| compound | symmetry | functional | V/N [Å³ per atom] | lab value |
|---|---|---|---|---|
| c-In2O3 | - | PET-MAD (a learned potential that was trained on r2SCAN), at its own relaxed structure and not DFT's | 13.1 | volume 12.94 Å³/atom (diffraction) |
| δ-Y2S3 | - | vdW-DF3-opt2 | 23.4 | volume 23.57 Å³/atom (293 K, diffraction) |
| CeNi2Al3 | P6/mmm | optB88-vdW | 16.3 | - |
| Zr5Ge3 | P63/mcm | BLYP | 20.8 | - |